First-principles data

With DFT (PBE), we obtain for cubic barium stannate in Pm-3m, No. 221 a ν_VRH of 0.229, a longitudinal sound velocity vl (polycrystalline) of 6.029 km s⁻¹, an isotropic aggregate VS of 3.573 km s⁻¹ and an elastic-constant Debye temperature TD of 482.4 K. As measured, it has a Poisson's ratio of 0.22 (cubic, ceramic), a longitudinal speed of sound of 6373 m/s (ceramic, 95% dense, ultrasonic pulse-echo), a transverse speed of sound of 3.82 km/s (polycrystal, 95% dense, 295 K, ultrasonic pulse-echo) and a Debye temperature of 497 K (single crystal, calorimetric, flux-grown, undoped).
Calculations on PdSe2 in Pa-3 with DFT-LDA yield a ν_VRH of 0.376, a longitudinal sound velocity vl (polycrystalline) of 4.373 km s⁻¹, an isotropic aggregate VS of 1.949 km s⁻¹ and an elastic-constant Debye temperature TD of 244.6 K.
Calculations on full-Heusler AlTaFe₂ with DFT (PBEsol) yield a ν_VRH of 0.244, a longitudinal sound velocity vl (polycrystalline) of 6.423 km s⁻¹, an isotropic aggregate VS of 3.740 km s⁻¹ and an elastic-constant Debye temperature TD of 532.5 K.
Calculations on alpha-tin in Fd-3m, No. 227 with DFT (PBEsol) yield a ν_VRH of 0.279, an empirically estimated Vickers hardness of 3.324 GPa, a longitudinal sound velocity vl (polycrystalline) of 3.557 km s⁻¹, an isotropic aggregate VS of 1.968 km s⁻¹ and an elastic-constant Debye temperature TD of 200.2 K. Experimentally, it has a Debye temperature of 210 K (gray). Experimentally, Sn (I41/amd) has a Poisson's ratio of 0.36 and a transverse speed of sound of 1.67 km/s (polycrystal, 295 K). Experimentally, Sn (bct, I41/amd) has a Vickers hardness of 5 kgf/mm² (annealed). Experimentally, Sn (tetragonal, I41/amd) has a longitudinal speed of sound of 3293 m/s (polycrystal).
Calculations on rock-salt SrSe in Fm-3m with DFT-LDA yield a ν_VRH of 0.241, a longitudinal sound velocity vl (polycrystalline) of 4.372 km s⁻¹, an isotropic aggregate VS of 2.553 km s⁻¹ and an elastic-constant Debye temperature TD of 274.8 K.
Calculations on SnSi7 in P-43m with DFT (PBE) yield a ν_VRH of 0.222, an empirically estimated Vickers hardness of 8.112 GPa, a longitudinal sound velocity vl (polycrystalline) of 7.121 km s⁻¹, an isotropic aggregate VS of 4.258 km s⁻¹ and an elastic-constant Debye temperature TD of 500.0 K.
With DFT (PBE), we obtain for Ta3WC4 in Pm-3m a ν_VRH of 0.226, a longitudinal sound velocity vl (polycrystalline) of 6.593 km s⁻¹, an isotropic aggregate VS of 3.924 km s⁻¹ and an elastic-constant Debye temperature TD of 583.3 K.
With DFT (PBE), we obtain for CsCl-type AlRh a ν_VRH of 0.299, a longitudinal sound velocity vl (polycrystalline) of 6.310 km s⁻¹, an isotropic aggregate VS of 3.382 km s⁻¹ and an elastic-constant Debye temperature TD of 472.0 K.
Calculations on strontium stannate (SrSnO₃) in Pm-3m, No. 221 (keeping the BaSnO₃ lattice) with DFT (PBE) yield a ν_VRH of 0.215, a longitudinal sound velocity vl (polycrystalline) of 6.016 km s⁻¹, an isotropic aggregate VS of 3.626 km s⁻¹ and an elastic-constant Debye temperature TD of 487.4 K.
With DFT (PBE), we obtain for normal spinel zinc orthostannate in Fd-3m, No. 227 a ν_VRH of 0.358, a longitudinal sound velocity vl (polycrystalline) of 5.853 km s⁻¹, an isotropic aggregate VS of 2.754 km s⁻¹ and an elastic-constant Debye temperature TD of 403.2 K.
Calculations on gamma-CuBr in F-43m with PBE+D3 yield a ν_VRH of 0.403, a longitudinal sound velocity vl (polycrystalline) of 3.571 km s⁻¹, an isotropic aggregate VS of 1.443 km s⁻¹ and an elastic-constant Debye temperature TD of 172.3 K. As measured, it has a longitudinal speed of sound of 3.33 km/s (single crystal, low temperature, resonant Brillouin scattering) and a Debye temperature of 207 K (300 K).
Calculations on potassium chloride (KCl) with DFT (PBEsol) yield a ν_VRH of 0.273, a longitudinal sound velocity vl (polycrystalline) of 3.965 km s⁻¹, an isotropic aggregate VS of 2.217 km s⁻¹ and an elastic-constant Debye temperature TD of 235.3 K. When it is measured, the Poisson's ratio is 0.279 (295 K, Voigt-Reuss-Hill average of measured elastic constants), the longitudinal speed of sound is 4.11 km/s (sylvite, polycrystal, pore-free evaporite rock, mean value), the transverse speed of sound is 2.175 km/s (295 K, Voigt-Reuss-Hill average of measured elastic constants) and the Debye temperature is 230 K (sylvite).